Computed values

compound & symmetry & case & method & remark & ρ(300 K) [uOhm cm] & measured \\
\hline
YZrSnC & P$\bar{3}$m1 & - & DFT-PBEsol & doubtful & 33.8 & - \\
SrPd$_{2}$Al & Pmmn & - & DFT-r2SCAN & - & 11.0 & - \\
YNb$_{2}$Al$_{4}$ & I4/mmm & - & DFT-PBEsol & - & 31.6 & - \\
TiVMoPt & F$\bar{4}$3m & - & DFT-PBEsol & - & 45.3 & - \\
WRuNi$_{2}$ & P4/mmm & - & DFT-r2SCAN & - & 19.9 & - \\
Sc$_{2}$HfIr$_{2}$ & P$\bar{3}$m1 & - & DFT-PBEsol & - & 15.3 & - \\
NbVB$_{2}$ & Amm2 & - & DFT-r2SCAN & - & 12.2 & - \\
BaMg6Al2 & P4/mmm & - & DFT-r2SCAN & - & 12.9 & - \\
Zr$_{2}$NbTaN$_{4}$ & Pmm2 & - & DFT-r2SCAN & - & 38.0 & - \\
Ca2CuNi2 & Immm & - & DFT-PBEsol & - & 12.9 & - \\
V$_{4}$GaGeC$_{2}$ & P$\bar{6}$m2 & - & DFT-PBEsol & - & 18.9 & - \\
Ti2TaGe & Fm-3m & - & DFT-r2SCAN & - & 32.8 & - \\
Y$_{2}$Ir$_{3}$Ga & R$\bar{3}$m & - & DFT-PBEsol & - & 34.7 & - \\
Sc$_{2}$Zr$_{2}$Cd & I4/mmm & - & DFT-PBEsol & - & 60.9 & - \\
Ca$_{3}$InO & Pm$\bar{3}$m & - & DFT-r2SCAN & - & 37.3 & - \\
IrCu4Al3 & P3m1 & - & DFT-r2SCAN & - & 14.5 & - \\
Pt$_{3}$Cu & I4/mmm & - & DFT-PBEsol & - & 20.5 & - \\
Sc$_{3}$AlO & Pm$\bar{3}$m & cell parameters taken from Sc$_{3}$GaO & DFT-PBEsol & - & 24.9 & - \\
TaNbWMo$_{3}$ & Pm & - & DFT-PBEsol & doubtful: it relaxed to a cell whose proportions differ from the given one's by over 8% & 4.2 & - \\
NbWPd$_{2}$ & Pmmm & - & DFT-PBEsol & - & 12.2 & - \\
VTaP2 & P-3m1 & on the lattice of VWP2 & DFT-PBEsol & - & 24.4 & - \\
vanadium aluminium carbide MAX phase & P6$_{3}$/mmc & - & DFT-r2SCAN & - & 18.8 & resistivity = 25 μΩ cm (300 K) \\
Au$_{3}$AgCu$_{2}$ & P4/mmm & cell parameters taken from Pd$_{3}$AgCu$_{2}$ & DFT-r2SCAN & - & 2.2 & - \\
Pt$_{3}$Cu$_{5}$ & R$\bar{3}$m & - & DFT-PBEsol & - & 8.2 & - \\